formula  symmetry  functional  theoretical bandgap [eV]  expt.
HgLi2GeTe4  I-42m  r2SCAN+rVV10  0.00  -
RuMg2H6  Fm-3m  HSE06  4.54  -
Be3Si2B2O10  Pbcn  HSE06  8.13  -
SnCa6N2Se  P4/mmm  HSE06  0.71  -
HfBCl  P-3m1  r²SCAN  0.00  -
SiOSe  Cmc21  r2SCAN+rVV10  3.46  -
ZrNaCsO3  I4mm  GW (G0W0 from r2SCAN)  5.85  -
CdBaP2O7  P-1  HSE06  5.80  -
AlZn2AsSe2  Imm2  HSE06  2.53  -
ordered Mg0.5Cd0.5S2C2N2  P21  DD-r2SCANH with spin-orbit coupling  7.50  -
ordered Sn0.5Ge0.5Se  Cm  HSE06  0.33  -
PtLu5Te4  C2/m  r2SCAN+rVV10  0.00  -
EuPt3B  P4mm  r²SCAN  0.00  -
PbAlIO6  P312  HSE06  3.35  -
WSe2  P-6m2  HSE06  1.89  WSe2 (P-6m2): optical gap = 1.66 eV (film, 1 layer, 300 K, micro-photoluminescence)
BiSBr  C2/m  r2SCAN+rVV10  1.71  BiSBr (Pnma): optical gap = 1.96 eV (optical absorption)
Hg2IF3  Cm  HSE06  1.72  -
La2BeO4  Pnma  DD-r2SCANH with spin-orbit coupling  5.36  -
BeLi2B  P-3m1  GGA-PBE  0.00  -
BaPoB2O6  R-3  DD-r2SCANH with spin-orbit coupling  5.01  -
orthorhombic MgGeN2  -  DD-r2SCANH with spin-orbit coupling  4.90  MgGeN2 (Pna21): band gap = 4.28 eV (film, optical transmittance)
Al2YSbSe6  Pm  DD-r2SCANH with spin-orbit coupling  1.91  -
HgNa4As2  R-3m  an optimally tuned hybrid with spin-orbit coupling  1.54  -
K2HgBi  I4/mmm  r²SCAN  0.00  -